First-principles data

* ordered In₂S₂.₅Se₀.₅ (C2), +1% uniaxial strain along [100]: DFT-r2SCAN total energy per atom referenced to zero strain 0.540 meV atom⁻¹, uniaxial normal stress (compression negative) 0.747 GPa
* HgCdSTe (P3m1): DFT (LDA) volume per atom 29 Å^3/atom
* RbAu₃Se₂ (P-3m1), -0.75% uniaxial strain along [0001]: DFT-PBE (remark: without LO-TO splitting) top zone-centre optical mode 233 cm^-1
* Ti3SiSe8 (C2/m): GFN1-xTB (tight binding) (remark: without LO-TO splitting) top zone-centre optical mode 361 cm^-1
* Ti₂CGe MAX phase, +3% uniaxial strain along [0001], other dimensions held: DFT-PBEsol (remark: doubtful) DOS near E_F (about ±0.2 eV) 0.403 states/eV per atom
* cubic titanium(II) hydride, -0.75% biaxial strain in the (110) plane: DFT-PBE DOS near E_F (about ±0.2 eV) 0.554 states/eV per atom, ⟨v_F⟩ 1.930 10⁵ m/s, total energy per atom referenced to zero strain -0.371 meV atom⁻¹, average of the two in-plane principal stresses (tension taken as positive) 0.310 GPa
* GeSe (F-43m): PET-OMAD-S (machine-learned potential) (remark: doubtful: it includes the strain energy of another functional's geometry) enthalpy of formation 0.1 eV atom⁻¹ [experiment: GeSe (Pnma): formation enthalpy -50.3 kJ/mol, or -0.261 eV/atom (298.15 K, fluorine combustion calorimetry)]
* bulk Janus 3R-MoSSe, +1% uniaxial strain along [11-20]: SevenNet-l3i5+D3(BJ) (machine-learned potential) volume per atom 18 Å^3/atom
* ordered Sn₀.₂₅Si₀.₂₅Ge₀.₅ (P3m1), -2.4% uniaxial strain along [11-20]: GFN1-xTB (tight binding) lowest optical-branch frequency at the BZ center (negative for an imaginary mode) 26.69 cm^-1
* rutile niobium(IV) oxide: DFT-PBE density of states at the Fermi level 0.526 states/eV per atom, shear modulus (VRH average) 99.12 GPa, Young's modulus (Voigt–Reuss–Hill average) 260.7 GPa, C11 322.6 GPa, C12 231.8 GPa, C13 165.9 GPa [experiment: NbO2 (tetragonal, I41/a): shear modulus 97.7 GPa (298 K, Hill average from single-crystal constants, ultrasonic pulse)]
* Pt₅SSe₆Te₃ (P3m1), -0.5% biaxial strain in the (0001) plane: rev-vdW-DF2 volume per atom 21 Å^3/atom
* Ga₃AlN₂Sb₂ (Pmm2): DFT-PBEsol volume per atom 18 Å^3/atom
* ordered SnS₁.₅Se₀.₅ (P3m1): PBE+D3 calculated minimum direct band gap 1.015 eV
* Pb3TeO6 (Cmcm), on the lattice of Pb3SeO6: rev-vdW-DF2 calculated minimum direct band gap 0.790 eV
* ordered Ge₀.₇₅Si₀.₂₅ (P-6m2), +3% uniaxial strain along [0001]: DFT-r2SCAN mean ε_trans -0.352 %
* ordered Sn₀.₁₂₅Si₀.₈₇₅ (R3), on the lattice of GeSi7: DFT-PBE DOS near E_F (about ±0.2 eV) 0.119 states/eV per atom
* alpha-GeTe (R3m): MACE-MPA-0 (machine-learned potential) volume per atom 29 Å^3/atom [experiment: GeTe (Fm-3m): volume 26.81 Å³/atom (diffraction)]
* anatase-type tin(IV) oxide (I4₁/amd): DFT-PBEsol volume per atom 14 Å^3/atom [experiment: SnO2 (P42/mnm): volume 11.91 Å³/atom (diffraction)]
* Fe3MnPtNi (P4mm), -1.5% biaxial strain in the (001) plane: DFT-PBEsol (remark: doubtful) DOS near E_F (about ±0.2 eV) 0.871 states/eV per atom, electron spin polarization in an energy window around E_F 1.83 %, highest spin moment of any atom 2.594 μ_B, total energy per atom referenced to zero strain 6.495 meV atom⁻¹, average of the two in-plane principal stresses (tension taken as positive) -6.088 GPa
* Pb2HfTiO6 (P4mm): DFT-r2SCAN (remark: doubtful) conduction-band effective mass 1.01 m0
* TaSSe (R3m): r²SCAN+D3(BJ) (remark: doubtful) DOS near E_F (about ±0.2 eV) 0.747 states/eV per atom
* HfSiO4 (I-4m2): DFT-PBE (remark: doubtful) conduction-band effective mass 1.71 m0
* zinc-blende hafnium(IV) carbide: SevenNet-l3i5 (machine-learned potential) bulk modulus 156 GPa [experiment: HfC (Fm-3m): bulk modulus 241 GPa (298 K)]
* Sn₃S₄Se₂, isolated sheet: DFT-PBEsol calculated minimum direct band gap 0.998 eV
* indium monoantimonide (P4/mmm): PET-MAD-S 1.6 (machine-learned potential) volume per atom 29 Å^3/atom [experiment: InSb (F-43m): volume 33.85 Å³/atom (diffraction)]
* ordered Hf₀.₅Zr₀.₅O₂ (C2/m), C2/m order with 75% unlike pairs: DFT-r2SCAN calculated energy band gap 4.7 eV
* Ir₂Ni (P-3m1): DFT-r2SCAN DOS near E_F (about ±0.2 eV) 1.191 states/eV per atom, ⟨v_F⟩ 4.253 10⁵ m/s
* NiCuAl₂ (P4/mmm): DFT-PBE lowest optical-branch frequency at the BZ center (negative for an imaginary mode) 145.1 cm^-1
* Ag5CuSn2 (Pm), -1.5% uniaxial strain along [100]: DFT-PBE volume per atom 19 Å^3/atom
* InAl2Sb2As (P3m1), at 6 GPa: r²SCAN+D3(BJ) calculated minimum direct band gap 1.002 eV
* Cs₃TaO₈ (I-42m), -1.5% biaxial strain in the (110) plane: DFT-r2SCAN volume per atom 19 Å^3/atom
* ordered InP₀.₂₅As₀.₇₅ (P3m1): SevenNet-0 (machine-learned potential) (remark: without LO-TO splitting) top zone-centre optical mode 292 cm^-1